Fe(H2PO2)3 (R-3): calculated and measured properties

Volume: calculated: r2SCAN+rVV10 10.14 Å³/atom | experiment: 11.06 Å³/atom (293 K, diffraction)